Calculated properties

We ran GGA-PBEsol on Hg1 Mg2 O4 Zn1 (I4mm) and found that its calculated E_g is 0.00 eV. When Ag1 Al1 (R-3m) ((0001)-plane biaxial strain: +2.4%) is calculated with DFT-LDA, the calculated E_g is 0.00 eV. We ran rev-vdW-DF2 on Al1 Au1 S2 (P4/mmm) and found that its calculated E_g is 0.00 eV. In the lab, unstrained Ge1 O2 (rutile, P42/mnm) shows a band gap of 4.68 eV (10 K, optical absorption). When Ge1 O2 (C2221) (under biaxial strain of +2% in the (001) plane, other dimensions fixed) is calculated with GGA-PBE, the calculated E_g is 3.50 eV. We ran HSE06@PBE on KBiF6 (P42/mcm) (at 2 GPa) and found that its calculated E_g is 5.25 eV. When Pb2BiNbO6 (Pmm2) is calculated with DFT-LDA, the calculated E_g is 1.26 eV. When a freestanding sheet of I1 K1 is calculated with HSE06@PBE, the calculated E_g is 4.96 eV. We ran GGA-PBE on BaSrInTaO6 (F-43m) (on the lattice of BaSrDyTaO6) and found that its calculated E_g is 3.39 eV. We ran DFT-LDA on Al1 Cu9 Ir1 Pt1 (Imm2) (under biaxial strain of -4.5% in the (001) plane, other dimensions fixed) and found that its calculated E_g is 0.00 eV. When Hf1 Pb3 Se9 Zr2 (P3m1) is calculated with AM05 (remark: doubtful: the gap is so narrow that the bands may be crossed or inverted), the calculated E_g is 0.06 eV. When Ge1 N4 Pb2 Zr1 (Cm) (under 20 GPa) is calculated with HSE, the calculated E_g is 1.91 eV. When Mg1 O4 Sn2 Zn1 (P4/nmm) is calculated with optB86b-vdW, the calculated E_g is 1.40 eV. Experiment gives Ga2 La1 (P6/mmm) a band gap of 0 eV (a metal, no gap). We ran RPBE on Ga2 La1 (P6/mmm) and found that its calculated E_g is 0.00 eV. When a sheet of Mo2SSe3 is calculated with GFN1-xTB (tight binding), the calculated E_g is 1.28 eV. When Cs2 F4 I2 Pd1 (C2/m) ((010)-plane biaxial strain: +2.4%) is calculated with GLLB-SC, the calculated E_g is 1.86 eV. When unstrained TeO2 (amorphous) is measured, the optical gap is 3.79 eV (UV optical absorption). We ran HSE06@PBE on gamma-TeO2 (P212121) (+2.4% uniaxial strain along [100]) and found that its calculated E_g is 4.07 eV.